Computed values

crystal  symmetry  system  method  remark  cell volume per atom [Å³/atom]  experimental value
tetragonal Fe6 Ge1 Zn1  P4/mmm  -  r²SCAN  -  12.0  -
hexagonal Au2 U1  P6/mmm  -  HSE06  not the ground state; doubtful: it relaxed to a cell whose proportions differ from the given one's by over 8%  21.2  volume = 20.31 Å³/atom (diffraction)
triclinic C16H4Cl4N4  P-1  -  PET-OMAD-S+D3(BJ) (machine-learned potential)  doubtful: it relaxed to a cell whose proportions differ from the given one's by over 8%  12.3  volume = 12.89 Å³/atom (296 K, diffraction)
tetragonal Al5 As4 Sb1  I-4  -  GFN1-xTB (tight binding)  -  22.3  -
orthorhombic C5H6IN3O2  P212121  external pressure of 2 GPa  r2SCAN+D3(BJ)  -  10.8  C5H6IN3O2 (P212121) at ambient pressure: volume = 12.28 Å³/atom (173 K, diffraction)
AgAuAl  Cmcm  -  r²SCAN  -  16.3  -
cubic barium bismuthate  Pm-3m  external pressure of 2 GPa  r²SCAN  -  16.5  BaBiO3 (C2/m) at ambient pressure: volume = 16.35 Å³/atom (diffraction)
tetragonal Re4 Ta1 W2  I4mm  -  r²SCAN  -  15.6  -
trigonal C1 Mo2 N3 Nb2  P3m1  uniaxial [0001] strain of -2.4%  PBEsol  -  10.3  -
D0a TiCu3  -  -  PBEsol  -  12.5  -
NaCl-type tin(II) sulfide  -  -  PBEsol  -  23.6  volume = 24.39 Å³/atom (diffraction)
tetragonal Al2 Au1 Cu1 Se4  I-4  external pressure of 4 GPa  PBEsol  -  21.4  -
rhombohedral Bi1 Ga1 Ni2 O6  R3  biaxially strained by -3.6% in the (11-20) plane  r²SCAN  -  10.2  -
triclinic Cd1 Hg2 Se2 Te3 Zn2  P1  Cm-ordered, unlike-pair fraction 46%  PBEsol  -  29.3  -
tetragonal Cd1 Pb1 Se1 Te1  P4/nmm  external pressure of 1 GPa  PBEsol  -  27.9  -
Ca2Pt2Ga  Immm  -  PBEsol  -  20.7  -